{"formula": "CoRu", "sg": "Pm-3m", "xc": "MACE-MPA-0 (machine-learned potential)", "remark": "without LO-TO splitting", "ω_max(Γ) [cm⁻¹]": 178}
{"formula": "CdS (cadmium sulfide)", "sg": "P63mc", "xc": "GGA-PBEsol", "remark": "without LO-TO splitting", "ω_max(Γ) [cm⁻¹]": 297, "experiment": "CdS (F-43m): highest zone-centre phonon = 246 cm⁻¹ (film, 4.1 nm, 100 K, in situ resonant Raman)"}
{"formula": "wurtzite indium arsenide", "xc": "r²SCAN+rVV10", "remark": "without LO-TO splitting", "ω_max(Γ) [cm⁻¹]": 215, "experiment": "InAs (P63mc): highest zone-centre phonon = 217.2 cm⁻¹ (nanostructure, 78 K, Raman scattering)"}
{"formula": "AgCuCoSn", "sg": "R3m", "xc": "PET-OMat-S (machine-learned potential)", "remark": "without LO-TO splitting", "ω_max(Γ) [cm⁻¹]": 195}